Simulation summary

1. NiAs-type titanium monoselenide [P6_3/mmc], (11-20) in-plane biaxial strain of +2%: DFT (LDA) volume 16.5 Å³/atom; vs expt.: unstrained TiSe (P63/mmc): volume = 17.06 Å³/atom (diffraction)